r2SCAN run on ordered InP0.2As0.8 in Cm, No. 8 finished: calculated band gap = 0.25 eV
HSEsol run on TiRu2NbO8 in Cmmm, No. 65 finished: calculated band gap = 0.00 eV
r2SCAN+D3(BJ) run on 4H-GaN in P63mc, No. 186, started as P63mc finished: calculated band gap = 1.77 eV [experiment: GaN (wurtzite, P63mc): band gap 3.42 eV]
HSE06 run on K2HF in P4/mmm, No. 123, +3% biaxial strain in the (110) plane finished: calculated band gap = 5.05 eV
HSE06 run on CaO in Fm-3m, No. 225, on the lattice of SrO finished: calculated band gap = 4.54 eV [experiment: unstrained CaO (rocksalt, Fm-3m): band gap 6.9 eV]
PBE run on MgAg4Cd2Sn in R-3m, No. 166 finished: calculated band gap = 0.00 eV
GLLB-SC run on TaNbO5 in P21/m, No. 11, at 4 GPa finished: calculated band gap = 4.38 eV
PBE run on beta-SrSi2, -1.2% uniaxial strain along [001] finished: calculated band gap = 0.00 eV [experiment: unstrained SrSi2 (P4132): band gap 0.04 eV (infrared optical conductivity)]